Compound; Space group; Case; Theory; Remark; Result; experiment
lithium thiogallate; P-3m1; -3% biaxial strain in the (0001) plane; DFT (PBE); -; theoretical lowest direct band-gap energy E_dir 1.972 eV; LiGaS2 (Pna21): optical gap 4.02 eV (at 80 K, from a Tauc plot of absorption, on a single crystal)
zinc-blende gallium arsenide; F-43m; -2% biaxial strain in the (110) plane; PBE+D3; without LO-TO splitting; highest optical phonon frequency at Γ 274 cm-1; unstrained GaAs (F-43m): highest zone-centre phonon 267.5 cm⁻¹ (zone-centre TO phonon)
Ga5AsSb4; R3m; +2% biaxial strain in the (10-10) plane, other dimensions held; DFT (PBEsol); -; theoretical energy band gap 0.00 eV; unstrained GaAs0.2Sb0.8 (alloy, F-43m): band gap 0.68 eV (polycrystal, 300 K, optical)
Si4C3Ge; R3m; -; DFT (LDA); -; ΔH_f 0.04 eV per atom; -
AuTe2I; Pmma; -; DFT (r2SCAN); -; longest Au–neighbour distance in the first coordination sphere 2.713 angstrom; -
Ge3Si2C; Imm2; at 5 GPa; DFT (PBEsol); -; density of electronic states g(E) within roughly 0.2 eV on either side of the Fermi level 0.096 states/eV per atom; -
MnFeCo2Ni4; C2/m; -; DFT (PBE); -; "density of electronic states g(E) within roughly 0.2 eV on either side of the Fermi level 1.010 states/eV per atom; spin polarization P close to the Fermi level -12.68 %; maximum atom-resolved spin moment 2.799 Bohr magnetons"; -
MgZn5O6; P-3m1; -; PBEsol0; -; theoretical energy band gap 3.46 eV; -
rock-salt silver chloride; Fm-3m; +1.5% uniaxial strain along [110]; GFN1-xTB (tight binding); -; effective mass of electrons 0.74 m_e; unstrained AgCl (Fm-3m): electron mass 0.302 m_e
FeCuMn4O8; F-43m; -; DFT (PBE); "not the ground state; doubtful: it includes the strain energy of another functional's geometry"; ΔH_f -1.55 eV per atom; -
PdCo3; Cmmm; -; RPBE; doubtful: the average over energy may be far from the value at the Fermi level itself, and can even change the other way; density of electronic states g(E) within roughly 0.2 eV on either side of the Fermi level 1.260 states/eV per atom; -
ZrV5CN5; P3m1; +1% biaxial strain in the (0001) plane; DFT (PBE); -; density of electronic states g(E) within roughly 0.4 eV on either side of the Fermi level 0.484 states/eV per atom; -
RhCo4Ni; Cm; +3% biaxial strain in the (001) plane, other dimensions held; DFT (PBE); -; "density of electronic states g(E) within roughly 0.2 eV on either side of the Fermi level 1.066 states/eV per atom; spin polarization P close to the Fermi level -62.67 %; maximum atom-resolved spin moment 1.796 Bohr magnetons; avg. in-plane stress (+ = tension) 12.03 GPa"; -
B19 TiPd; Pmma; -; DFT (PBE); -; longest Pd–neighbour distance in the first coordination sphere 2.941 angstrom; -
Au3Ga; Pm-3m; -; revPBE; -; "density of electronic states g(E) within roughly 0.2 eV on either side of the Fermi level 0.363 states/eV per atom; Fermi-surface average of v_F 9.289 10⁵ m/s"; -
In5AlN6; Cm; -; SevenNet-l3i5 (machine-learned potential); -; average volume per atom 15.1 A^3/atom; -